{"formula": "K2TeCl6", "sg": "P21/c", "xc": "hybrid DFT (HSE06)", "theoretical least direct gap [eV]": 3.63}
{"formula": "Sc6Fe2In", "sg": "Immm, #71", "xc": "DFT (r2SCAN)", "bulk modulus [GPa]": 67}
{"formula": "Eu2OsH6", "sg": "Fm-3m, #225", "xc": "DFT (r2SCAN)", "volume [Å³/atom]": 11.7}
{"formula": "Cs3BAs2", "sg": "C2/c", "xc": "hybrid DFT (HSE06)", "theoretical least direct gap [eV]": 2.39, "theoretical band gap with spin-orbit coupling [eV]": 2.26, "experiment": "Cs3BAs2 (monoclinic): band gap 1.8 eV (single crystal)"}
{"formula": "Ba2S3", "sg": "I41md", "xc": "r2SCAN+rVV10", "magnetic moment [μB/atom]": 0.00}
{"formula": "Li6OsN4", "sg": "P42/nmc, #137", "case": "non-spin-polarized", "xc": "DFT (r2SCAN)", "density [g/cm³]": 4.49, "cohesive energy [eV/atom]": 3.85, "states at Fermi level [per eV per atom]": 0.079}
{"formula": "ordered Mg0.5Zn0.5Se0.5S0.5", "sg": "P3m1, #156", "xc": "r2SCAN+rVV10", "density [g/cm³]": 3.69, "energy above competing phases [meV/atom]": 39, "cohesive energy [eV/atom]": 3.54}
{"formula": "double perovskite Sr2YNbO6", "xc": "DFT (r2SCAN)", "bulk modulus [GPa]": 147}
{"formula": "Cd3SiO5 (100) surface", "sg": "P-43m, #215", "xc": "DFT (r2SCAN)", "remark": "perhaps lowered by a distortion", "surface energy [J/m2]": 0.92}
{"formula": "Lu2Co2Cl", "sg": "P63/mmc", "xc": "DFT (r2SCAN)", "volume [Å³/atom]": 20.1}
{"formula": "LiAlTe2", "sg": "I-42d", "xc": "HSEsol", "theoretical least direct gap [eV]": 2.96, "density [g/cm³]": 4.11, "energy above competing phases [meV/atom]": -55}
{"formula": "ZnSe2", "sg": "P-421m, #113", "xc": "GW (G0W0@HSE06)", "theoretical band gap [eV]": 2.70}
{"formula": "Co3Al2Sn2", "sg": "Immm, #71", "xc": "PBEsol+DMFT at 600 K with a fixed double counting", "magnetic ions' share of the states at the poorer edge of the gap by DMFT, taken as 0 if there is no gap or a wide band sets it [%]": 0.00, "mean lasting moment of the Co atoms by DMFT [μB]": 0.23}
{"formula": "AgAsO2", "sg": "C2", "xc": "DFT (r2SCAN)", "formation energy [eV/atom]": -0.89}
{"formula": "Y2IrCu", "sg": "P21/m, #11", "xc": "DFT (r2SCAN)", "volume [Å³/atom]": 21.5}
{"formula": "Ruddlesden-Popper Ba2PbO4", "sg": "I4/mmm", "xc": "r2SCAN+rVV10", "volume [Å³/atom]": 17.5, "experiment": "volume 17.44 Å³/atom (diffraction)"}